- ordered CsCaAs₀.₂₅P₀.₂₅Sb₀.₅ (space group No. 39): r2SCAN volume 40.1 Å^3/atom
- In₂Ga₄Te₅Se (space group No. 8): PET-MAD-S 1.6+D3(BJ) (machine-learned potential) volume 31.1 Å^3/atom
- Ba₂LaBiO₆ (space group No. 148): r2SCAN volume 17.1 Å^3/atom
- ordered Ga₀.₄In₀.₆N (space group No. 139): LDA density of states within about 0.2 eV of the Fermi energy 0.109 states/eV per atom
- ordered CuI₀.₇₅Cl₀.₂₅ (space group No. 215): PBEsol effective mass of electrons 0.16 m_0
- Nb3CN2 (space group Immm): PBEsol density of states within about 0.2 eV of the Fermi energy 0.423 states/eV per atom
- Sr₂IrGa₂ (space group No. 12): r²SCAN+D3(BJ)-ATM+SOC density of states within about 0.2 eV of the Fermi energy 0.607 states/eV per atom
- Pt₂Cu₃Ag₂ (space group No. 160): r2SCAN theoretical density 13.15 g/cm3, nearest-neighbor distance averaged over all atoms 2.667 angstrom, lattice parameter a 2.749 angstrom, c 46.09 angstrom, average nearest-neighbor distance at the 12-coordinate Ag site 2.756 angstrom
- carbon dioxide (space group No. 60): r²SCAN+D3(BJ)-ATM volume 14.4 Å^3/atom; vs measured: CO2 (Pa-3): volume 14.82 Å³/atom (150 K, diffraction)
- In₃Al₂N₂As₃ (space group No. 160), biaxially strained by +2.4% in the (0001) plane: SevenNet-0 (machine-learned potential) elastic strain energy 8.897 meV atom⁻¹, mean biaxial stress (tension positive) 2.745 GPa
- MgTaAg₆ (space group No. 123): PBEsol (remark: without LO-TO splitting) highest phonon wavenumber at q = 0 (without LO–TO splitting) 222 cm⁻¹
- Cu₂CdGeTe₄ (space group No. 82): HSE06 (remark: doubtful: it includes the strain energy of another functional's geometry) ΔH_f -0.29 eV per atom